1. Hf1 O4 Sn1 (001) (Amm2, orthorhombic): r2SCAN surface energy 1.33 J m⁻²
2. Mo4 Re3 Si24 W5 (C2/m, monoclinic): r2SCAN bulk modulus 231 GPa
3. S15 Se1 Sr1 Zn15 (Pmn21, orthorhombic): r2SCANh magnetization M 0.00 μB per atom
4. Ag63 Al8 Re1 (I4/mmm, tetragonal): r2SCAN mass density 9.78 g/cm^3, E_hull (compound itself excluded from the hull) 42 meV/atom, energy of cohesion 3.02 eV/atom, Fermi-level density of states 0.30 per eV per atom
5. Hg6 N8 Zr13 (R-3m, rhombohedral): r2SCAN magnetization M 0.00 μB per atom
6. B4 O8 Si1 (I-4, tetragonal): HSE06 computed E_g^dir 7.67 eV, mass density 1.38 g/cm^3, E_hull (compound itself excluded from the hull) 21 meV/atom
7. Zr2BC (R-3m): r2SCAN ΔE_f -0.72 eV/atom
8. Be2SnSiAs4 (Pc): r2SCAN+rVV10 mass density 4.74 g/cm^3, E_hull (compound itself excluded from the hull) 19 meV/atom, energy of cohesion 3.79 eV/atom
9. ditungsten carbide (210) (Pnnm, orthorhombic): r2SCAN electron work function 4.70 eV [experiment: W2C (phase not stated): work function = 4.58 eV (thermionic emission)]
10. Ba3 O1 Si1 (Pnma, orthorhombic): r2SCAN+rVV10 mean atomic volume 30.4 Å³ per atom
11. F2 Te1 Th1 (P4/nmm, tetragonal): r2SCAN+rVV10 mean atomic volume 21.4 Å³ per atom
12. Au9 Cs2 Mg1 (Pmm2, orthorhombic): PBEsol magnetization M 0.00 μB per atom
13. Al4 Na1 Nb4 O24 Sr7 (P-43m, cubic): r2SCAN shear modulus 110 GPa, modulus of elasticity 275 GPa
14. D022 NbPd3 (I4/mmm, tetragonal): r2SCAN mean atomic volume 15.3 Å³ per atom [experiment: volume = 14.90 Å³/atom (diffraction)]
15. K2Pt8P (Amm2): PBEsol mass density 13.92 g/cm^3, Fermi-level density of states 0.60 per eV per atom
16. orthorhombic calcium stannate: r2SCAN+rVV10 mass density 5.60 g/cm^3, E_hull (compound itself excluded from the hull) -31 meV/atom, energy of cohesion 5.42 eV/atom [experiment: density = 5.572 g/cm³ (perovskite type, X-ray cell volume)]
17. Br1 Cd4 H1 O1 S3 (P21/m, monoclinic): HSE06+D3 mean atomic volume 22.0 Å³ per atom
18. Cu2 Mo1 O4 (P4/nbm, tetragonal): r2SCAN mean atomic volume 13.4 Å³ per atom
19. Co4 Cu3 Hf4 Mg3 Sb7 (0001) (R3, rhombohedral), spin polarization neglected: r2SCAN (remark: may be polar) surface energy 1.48 J m⁻²
20. N2 Sc1 Y1 (Fd-3m, cubic): r2SCAN mass density 5.17 g/cm^3, E_hull (compound itself excluded from the hull) 59 meV/atom, energy of cohesion 6.44 eV/atom
21. Li3Y7Ge2S8 (P1), (210) surface: r2SCAN surface energy 0.63 J m⁻²
22. Al1 O28 Si7 Tc1 Y7 (P1, triclinic): HSE06 computed E_g 3.67 eV
23. zinc antimonite (Pnma, orthorhombic): HSE06 computed E_g 2.95 eV
24. Ir14 Mo10 Ru15 Zn21 (001) (C2/m, monoclinic): RPBE ΔE_C (RPBE) 3.05 eV